Calculated properties

Calculations on BaO6PbZr2 (space group Pmm2) with SevenNet-l3i5 (machine-learned potential) yield a Hill shear modulus of 62.06 GPa, a Hill Young's modulus E_H of 159.7 GPa, a VRH Poisson's ratio of 0.287, a polycrystalline longitudinal elastic wave velocity v_l of 5.554 km/s, an aggregate shear-wave velocity V_S of 3.036 km/s and a Debye temperature derived from elastic moduli of 405.5 K.
With LAK, we obtain for α-quartz O2Si ((0001) in-plane biaxial strain of -1%) an E(ε) − E(0) of 1.317 meV per atom and a direction-averaged in-plane stress σ_ip (positive for tension) of -1.052 GPa.
Calculations on beta-Pt2Si ((0001) in-plane biaxial strain of -1.2%) with PW91 yield a near-Fermi-level density of states (DOS, window half-width ≈ 0.2 eV) of 0.215 states/eV per atom, an E(ε) − E(0) of 2.319 meV per atom and a direction-averaged in-plane stress σ_ip (positive for tension) of -2.179 GPa.
With DFT (PBE), we obtain for PdPtSe2 (space group P-3m1) a near-Fermi-level density of states (DOS, window half-width ≈ 0.2 eV) of 0.506 states/eV per atom and a ⟨v_F⟩ of 4.307 10⁵ m/s.
Calculations on B2FeNi (space group P21/m) with DFT (PBEsol) yield a volume of 7.7 Å³/atom.
Calculations on ordered Zr0.5Hf0.5O2 (space group P-4m2) ((001) in-plane biaxial strain of -1%) with DFT (PBE) (remark: without LO-TO splitting) yield a maximum zone-center phonon frequency (no LO-TO splitting) of 662 1/cm.
Calculations on Au2HgSiTe4 (space group I-42m) with DFT (LDA) yield a volume of 29.6 Å³/atom.
Calculations on Ag2InSn (space group P3m1) ((0001) in-plane biaxial strain of +1%) with DFT (PBEsol) yield a lattice constant a of 3.292 angstrom, a unit-cell parameter c of 17.99 angstrom, a density ρ of 8.835 g/cm^3, an average distance from each atom to its closest neighbor of 2.891 angstrom, a smallest first-neighbour distance of tin of 2.918 angstrom and a longest Sn–X distance (X = first-shell neighbor) of 3.292 angstrom.
Calculations on BiGaSeTe2 (space group R3m) with optB88-vdW yield a volume of 30.8 Å³/atom.
Calculations on BiFe2LaO6 (space group R32) ((0001) in-plane biaxial strain of -2.4%) with DFT (PBEsol) yield a volume of 10.9 Å³/atom.
With PBE+U, we obtain for CuFeO12V4 (space group C2) a total magnetic moment per atom of 0.28 μ_B/atom.
With DFT (PBE), we obtain for GaAl2N3 (space group Cm) (Cm order with 50% unlike pairs) a computed E_g (direct) of 3.197 eV. Experimentally, GaAl2N3 (alloy, P63mc) has a band gap of 4.87 eV (film, optical transmittance and reflectance).
With rVV10, we obtain for linzhiite (FeSi2) (uniaxially strained by +1.5% along [100]) (remark: doubtful: differences from other cells or methods may come from unequal k-meshes, smearings or other settings; without LO-TO splitting) a maximum zone-center phonon frequency (no LO-TO splitting) of 531 1/cm.
Calculations on EuZnAlP2 (space group P21/m) with DFT (PBEsol) yield a total magnetic moment per atom of 1.40 μ_B/atom.
With DFT (PBE), we obtain for Al6Se7 (space group P21/m) ((100) in-plane biaxial strain of +2%) a lattice constant a of 8.778 angstrom, a b of 3.900 angstrom, a unit-cell parameter c of 17.21 angstrom, a density ρ of 4.094 g/cm^3, an average distance from each atom to its closest neighbor of 2.555 angstrom and a smallest first-neighbour distance of selenium of 2.475 angstrom.
With DFT (PBE), we obtain for ordered Ge1.5Sn1.5N4 (space group P-6) an electron effective mass of 0.15 m₀.